formula  symmetry  case  functional  volume [Å³/atom]  observed
BiNbO$_4$  I-4m2  at 10 GPa  SevenNet-l3i5 (machine-learned potential)  15.3  BiNbO4 (P-1) at ambient pressure: volume 13.55 Å³/atom (diffraction)
ZrRu$_2$Nb$_2$N$_5$  Imm2  -  DFT (PBE)  10.6  -